We ran optPBE-vdW on BiScSr2O6 [#148] and found that its electron band mass is 0.66 mₑ.
We ran r²SCAN on Cs2PtF4Cl2 [I4/mmm] (+2% uniaxial strain along [001]) (remark: without LO-TO splitting) and found that its highest optical phonon frequency at Γ is 561 cm⁻¹.
We ran GAM on PtWZr6 [#139] (uniaxially strained by -0.8% along [110]) and found that its density of electronic states g(E) within roughly 0.2 eV on either side of the Fermi level is 1.276 states/eV per atom, its E(ε) − E(0) is 0.650 meV per atom and its stress along the uniaxial loading direction (positive for tension) is -1.033 GPa.
When PdAu [#51] (with the lattice vectors of AuAg) is calculated with HSE12s, the density of electronic states g(E) within roughly 0.4 eV on either side of the Fermi level is 0.425 states/eV per atom.
When Sn4CuPd2 [#166] (under 2 GPa pressure) is calculated with r2SCAN+SOC, the density of electronic states g(E) within roughly 0.2 eV on either side of the Fermi level is 0.339 states/eV per atom.
When TaHf2Se3Te3 [#156] (-3% (0001) biaxial strain) is calculated with HSE06+D3(BJ), the density of electronic states g(E) within roughly 0.2 eV on either side of the Fermi level is 0.354 states/eV per atom, the E(ε) − E(0) is 19.57 meV per atom and the mean in-plane stress (negative in compression) is -4.410 GPa.
When HgPbSrO2ICl [#8] is calculated with GGA-PBEsol, the Θ_D (elastic) is 166.9 K.
We ran HSE12+SOC on CuAuHf [#129] and found that its density of electronic states g(E) within roughly 0.2 eV on either side of the Fermi level is 0.218 states/eV per atom.
When TaAg3Se4 [#215] is calculated with HSE, the calculated smallest direct gap is 2.959 eV.
When YC2 [#191] is calculated with LDA, the V/N is 9.4 A^3/atom. Measurements on YC2 (I4/mmm) find a volume of 13.95 Å³/atom (diffraction).
We ran PET-MAD-S 1.6+D3(BJ) (machine-learned potential) on AgAlSiS4 [I-4] and found that its lowest optical phonon frequency at Γ (imaginary shown as negative) is 64.58 cm⁻¹, its Tr(κ_L)/3 at room temperature is 2.699 W/m·K, its 300 K lattice thermal conductivity (LTC) transverse to the c axis is 2.721 W/m·K, its κ_L,c(300 K) is 2.656 W/m·K and its average κ_L at room temperature (isotopically pure) is 2.718 W/m·K.
When In3GaB2As6 [P3m1] is calculated with MS-B86bl (remark: doubtful: it includes the strain energy of another functional's geometry), the E_f is 0.09 eV/atom.
When Mg4TeS3 [#215] is calculated with AM05, the E_f is -1.15 eV/atom.
We ran rVV10 on WTiS2Te2 [#187] and found that its lowest optical phonon frequency at Γ (imaginary shown as negative) is 30.01 cm⁻¹.
We ran rigid-ion Morse (force field) on SnTiSc2O7 [#8] (remark: doubtful: it relaxed to a cell whose proportions differ from the given one's by over 8%) and found that its V/N is 14.2 A^3/atom.
When MgBePb2As4 [I-4] is calculated with PET-OMAD-S (machine-learned potential), the elastic tensor component C44 is 27.14 GPa, the polycrystalline Poisson's ratio ν (Hill average) is 0.322, the v_L (polycrystal) is 3.539 km s⁻¹, the transverse elastic wave velocity in the polycrystal is 1.813 km s⁻¹ and the Θ_D (elastic) is 204.8 K.
When Co2Si [#189] is calculated with r²SCAN, the unit-cell edge length a is 5.773 Å, the unit-cell edge length c is 3.448 Å, the D_calc is 7.306 g cm⁻³ and the avg. NN distance r_NN is 2.259 Å. In experiments on Co2Si (Pnma), the density is 7.28 g/cm³ (273 K).
We ran GGA-PBEsol on Ag3LiI4 [#121] (+3% (001) biaxial strain) and found that its E(ε) − E(0) is 2.934 meV per atom and its mean in-plane stress (negative in compression) is 0.468 GPa.
When SnSi6C [#111] (+1.2% (001) biaxial strain) is calculated with BLYP, the E(ε) − E(0) is 2.517 meV per atom and the mean in-plane stress (negative in compression) is 1.740 GPa.
When perovskite KZnF3 [Pm-3m] (at 15 GPa) is calculated with GGA-PBEsol, the V/N is 11.6 A^3/atom. In the lab, KZnF3 (Pm-3m) at ambient pressure shows a volume of 13.29 Å³/atom (diffraction).
When SrSb3 [#12] is calculated with HSE, the E_f is -0.51 eV/atom.
We ran HSE on La3Se2SF3 [#155] and found that its calculated E_gap is 2.30 eV.
When ZrCdRb2O4 [#82] is calculated with r2SCAN+D3(BJ), the V/N is 19.5 A^3/atom.
We ran LDA on Pb2BaO3 [#71] and found that its V/N is 17.9 A^3/atom.